Calculated properties

Calculations on RuTeCl (space group P-1) (P-1 order with 54% unlike pairs) with PET-MAD-S 1.6 (machine-learned potential) (remark: doubtful: it includes the strain energy of another functional's geometry) yield an energy relative to the C2/m ordering of -54.53 meV/atom. Calculations on C16H22Br6F2N2Sn (space group P-1) with HSE06+D3(BJ) yield a mean atomic volume of 12 A^3/atom. Experiment gives C16H22Br6F2N2Sn (P-1) a volume of 12.91 Å³/atom (296 K, diffraction). With SevenNet-0 (machine-learned potential), we obtain for BaLiZnAl (space group R3m) a minimum optical phonon frequency ω_min at the Γ point (imaginary modes negative) of 67.19 cm^-1. Calculations on Mg2GeO4 (space group Cmc2_1) with HSE yield a theoretical Eg (direct) of 5.466 eV. Experimentally, Mg2GeO4 (spinel, Fd-3m) has an optical gap of 5.1 eV (film, spectroscopic ellipsometry). Calculations on MgTiHgGa (space group Pmmm) with DFT-LDA yield a theoretical band gap of 0.0 eV. With MS2, we obtain for ordered Sn0.5Si0.5C (space group Pmm2) a mean atomic volume of 15 A^3/atom. With HSE06+BSE, we obtain for hcp Ar a lowest direct exciton binding energy of 2.437 eV, a lowest bright exciton energy of 7.762 eV and an index of refraction at 589 nm (excitons included) of 1.384. When Ar (solid, Fm-3m) is measured, the exciton binding energy is 2.36 eV (depends on the exciton model applied) and the refractive index is 1.29 (at 488 nm, 60 K). Calculations on Ge2C3 (space group Imma) with HSE06+D3(BJ) yield a theoretical band gap of 0.0 eV. Calculations on GaFe (space group Pm-3m) with LDA+SOC yield an average DOS within approximately ±0.4 eV of the Fermi level of 1.162 states/eV per atom, a largest atomic spin magnetic moment of 0.658 μ_B and a maximum absolute m_orb over all atomic sites of 0.037 μ_B. With SevenNet-0 (machine-learned potential), we obtain for Ca2HfTiO6 (space group I4/m) (+1.6% uniaxial strain along [100]) a mean atomic volume of 12 A^3/atom. Calculations on Co2Ag3Cu3 (space group Amm2) with DFT-LDA yield an average DOS within approximately ±0.2 eV of the Fermi level of 1.051 states/eV per atom, a spin polarization P close to the Fermi level of -70.51 % and a largest atomic spin magnetic moment of 1.364 μ_B. Calculations on UCo2 (space group Fd-3m) with MACE-MPA-0 (machine-learned potential) yield a minimum optical phonon frequency ω_min at the Γ point (imaginary modes negative) of 55.61 cm^-1. Calculations on TaCo6Cu (space group P4/mmm) (+3% uniaxial strain along [001], other dimensions held) with GGA-PBEsol (remark: doubtful) yield a strain energy Es of 9.371 meV/atom. With r²SCAN, we obtain for Pt7Ni3 (space group C2/m) (spins ferromagnetic) an average DOS within approximately ±0.4 eV of the Fermi level of 1.078 states/eV per atom, a spin polarization P close to the Fermi level of -35.73 % and a largest atomic spin magnetic moment of 0.997 μ_B. With r²SCAN, we obtain for Fe3CoN4 (space group P-43m) (+0.5% biaxial strain in the (001) plane) a theoretical band gap of 0.0 eV. Calculations on Rb2PbI4 (space group C2/m) with PET-OMat-S (machine-learned potential) yield a bulk modulus B0 of 9 GPa.